* Li2MnCl4 [I-4], spins parallel: PBEsol largest on-site spin moment 4.336 μB
* Fe6GeO8 [Fm-3m], at 6 GPa: r2SCAN largest on-site spin moment 2.024 μB
* Sr2CuF8 [C2/m], on the lattice of Ca2CuF8: r2SCAN largest on-site spin moment 0.602 μB
* rhombohedral SrBiFeTiO₆ [R3]: TASK (remark: not the ground state) largest on-site spin moment 4.222 μB
* tetragonal LaCrCl₂F₄ [I4/mmm], biaxially strained by -1% in the (001) plane: r2SCAN+rVV10 largest on-site spin moment 2.516 μB, μ_orb of the most magnetic element -0.029 μB, total energy per atom referenced to zero strain 2.971 meV/atom, average in-plane stress (σxx + σyy)/2 (tensile > 0) -2.154 GPa
* trigonal FeCu₃C₆N₆ [P3̄1m], using the FeAg₃C₆N₆ cell parameters: HSE06 largest on-site spin moment 1.025 μB
* monoclinic FeNb₂S₆ [Cc]: HSE06+D3(BJ) largest on-site spin moment 2.046 μB
* rhombohedral PuO [R3̄m], +2.4% axial strain along [11̄00] at fixed cross-section: PBEsol largest on-site spin moment 4.264 μB, σ_uniaxial (tensile > 0) 6.531 GPa
* Ba3V2O7 [I4/mmm]: HSE06 largest on-site spin moment 1.099 μB
* hexagonal CrSnO₂ [P6₃/mmc], +−+− spin arrangement: PBEsol largest on-site spin moment 2.830 μB, magnetic energy difference ΔE vs. the FM-start calculation 3.466 meV per Cr atom, D(E) averaged from about 0.4 eV below to about 0.4 eV above EF 0.183 states/eV per atom
* VPtS4 [P-3m1]: LDA largest on-site spin moment 0.915 μB
* tetragonal SrCrO₂ [P4/mmm]: PBEsol+SOC largest on-site spin moment 3.035 μB, largest magnitude of the atomic orbital moment μL 0.033 μB
* rhombohedral Y₆FeO₁₂ [R3̄]: r2SCAN (remark: doubtful: two programs disagree under PBEsol) largest on-site spin moment 2.736 μB
* trigonal cesium hexachloroplutonate(IV) [P3̄m1]: HISS largest on-site spin moment 3.934 μB
* AlB2-type manganese diboride, sheared by +1.12% between the [11̄00] and [0001] axes: PBEsol (remark: doubtful: the result may have an error that comes from the set-up or the analysis) largest on-site spin moment 2.127 μB; vs experimental value: unstrained MnB2 (P6/mmm): ordered moment = 2.6 μB (for Mn, by neutron diffraction)
* Ni4SnSiO8 [F-43m], spins parallel: PBEsol largest on-site spin moment 1.538 μB
* KFeSe2 [C2/c], -1.5% biaxial strain in the (001) plane: TASK largest on-site spin moment 3.564 μB; vs experimental value: unstrained KFeSe2 (C2/c): ordered moment = 3 μB (for Fe, moment perpendicular to chain)
* trigonal Ba₂GaFe₃O₈ [P3]: r2SCAN (remark: not the ground state) largest on-site spin moment 3.838 μB
* monoclinic H₂MnO₂ [C2/m], (001) biaxial strain, ε∥ = -3%, ε⊥ = 0: vdW-DF-C09 largest on-site spin moment 4.428 μB, total energy per atom referenced to zero strain 10.17 meV/atom, average in-plane stress (σxx + σyy)/2 (tensile > 0) -6.922 GPa; vs experimental value: unstrained H2MnO2 (trigonal, P-3m1): ordered moment = 4.9 μB (for Mn, 4.2 K)
* orthorhombic UO₂Br [Cmcm]: r2SCAN+D3(BJ) largest on-site spin moment 0.861 μB
* CsMnC3N3 [Fm-3m], -1.5% uniaxial strain along [111]: HSE06 largest on-site spin moment 1.800 μB
* monoclinic BaFeSeO₆ [C2], two-up, two-down spin sequence: LDA+U largest on-site spin moment 3.275 μB
* NaErO2 [I41/amd]: r2SCAN largest on-site spin moment 2.920 μB
* Ni2SiO4 [Fd-3m], at 5 GPa: mBJ largest on-site spin moment 1.775 μB; vs experimental value: Ni2SiO4 (Pnma) at ambient pressure: ordered moment = 2.03 μB (for Ni, 2 K, neutron powder diffraction)